compound  space group  case  experiment  method  remark  result
TaSTe  #187  -  -  PBE+D3(BJ)  -  energy of formation -0.72 eV/atom
ordered Hf₀.₄Zr₀.₆C  #166  using the Hf₂Ta₃C₅ cell parameters  -  DFT-r2SCAN  -  calculated band gap 0.00 eV
GaSb  -  biaxially strained by +2% in the (001) plane  -  DFT-PBEsol  -  volume 29.1 Å³/atom
TaNbCN  #44  -  -  DFT-PBE  -  density of states within about 0.4 eV of the Fermi level 0.507 states/eV per atom
ZrSnSe4  -  sheet, +1% biaxial strain in its plane  -  PET-OMat-S (machine-learned potential)  -  energy relative to the unstrained cell 1.741 meV/atom; mean in-plane stress, positive in tension 0.635 N/m
FeSb  #194  -  -  DFT (LDA)  -  net moment 0.67 μB/atom
YTaO₄  #65  -  YTaO4 (C2/c): band gap = 5.0 eV (transmittance)  DFT-r2SCAN  -  calculated smallest direct gap 3.225 eV
PdTa₂S₄Se₂  -  atomically thin sheet, under an in-plane biaxial strain of +0.5%  -  DFT-PBEsol  -  work function 5.68 eV
SnSi₂O₆  #21  biaxially strained by +3% in the (100) plane  -  rigid-ion Morse (force field)  -  volume 17.3 Å³/atom
ordered Sr₀.₅Ca₀.₅F₂  #166  -  -  DFT-PBE  -  lowest optical phonon at the zone centre (negative if imaginary) 116.4 cm⁻¹
ordered Si₀.₅Ge₀.₂₅Sn₀.₂₅  #25  +1.5% [100]/[001] shear strain  -  GFN1-xTB (tight binding)  -  energy relative to the unstrained cell 0.549 meV/atom; shear stress 0.476 GPa
PbSn₃O₄  -  atomically thin sheet, uniaxial strain ε_xx = -1.2%, x ∥ shortest lattice vector  -  HSE06@PBE  doubtful  ionization energy 5.32 eV
TiVCo₂Si₂  #31  biaxially strained by +1.5% in the (001) plane  -  DFT-PBEsol  -  density of states within about 0.4 eV of the Fermi level 0.835 states/eV per atom
rock-salt ScN  Fm-3m  -  band gap = 0.9 eV  LAK  -  calculated band gap 0.59 eV
HfN  #225  using the TiN cell parameters  -  DFT-PBEsol  without LO-TO splitting  top optical phonon 724 cm-1
NaO₃Cl  #11  -  NaO3Cl (P21/c): volume = 14.67 Å³/atom (diffraction)  DFT-PBEsol  -  volume 13.9 Å³/atom